FeCoPt2 (1 1 0) (Pmmm), 6.5 Å slab | MACE-MPA-0 (machine-learned potential) | surface energy γ 1.74 J m⁻²
Pb4CdSTe4 (R3m) | r2SCAN meta-GGA | formation enthalpy -0.51 eV per atom
Y3InN4 (Pm-3m) | DFT (PBEsol) | formation enthalpy -1.33 eV per atom
Pb6SSe3Te2 (P3m1) | HSE06@PBE | calculated width of the largest electronic gap close to E_F 0.650 eV | calculated energy separation between the highest filled and lowest empty states 0.650 eV
In2TeSe (Cm), 2D slab, 1L | DFT-LDA (remark: doubtful: it includes the strain energy of another functional's geometry) | formation enthalpy -0.35 eV per atom
rutile MgF2 (P42/mnm), neutral vacant F site, 24-atom simulation cell | PBE0@PBE | calculated width of the largest electronic gap close to E_F 6.155 eV | calculated energy separation between the highest filled and lowest empty states 2.305 eV | total magnetization of the cell 1 μ_B | highest spin magnetic moment among all atomic sites 0.038 μ_B; vs lab value: undoped MgF2 (P42/mnm): band gap 12.0 eV
Ga2NAs (R3m), (11-20) surface, 5.4 Å film | DFT (PBEsol) | calculated E_g^dir 0.536 eV
Ni (Fm-3m), (110) surface, 13.5 Å film | DFT (PBEsol) | calculated E_g 0.00 eV; vs lab value: bulk Ni (Fm-3m): band gap 0 eV (a metal, no gap)
WCu (0 0 1) (Cmme), 8.0 Å slab | SevenNet-l3i5 (machine-learned potential) | surface energy γ 5.03 J m⁻²
ZrN (Immm) | PET-OMAD-S (machine-learned potential) | volume 11.8 Å³/atom; vs lab value: ZrN (Fm-3m): volume 11.99 Å³/atom (diffraction)
NaMgF3 (Pnma), neutral F vacancy (3-fold site), 40-atom cell | DFT (PBEsol) | calculated width of the largest electronic gap close to E_F 5.215 eV | calculated energy separation between the highest filled and lowest empty states 0.663 eV
InAlP2 (P-4m2), substitutional Cd on the Al site, 1/8 substitution | DFT (PBEsol) | calculated width of the largest electronic gap close to E_F 1.516 eV | calculated energy separation between the highest filled and lowest empty states 0.000 eV; vs lab value: Al0.5In0.5P (alloy, F-43m): smallest direct gap 2.69 eV (film, 5 K)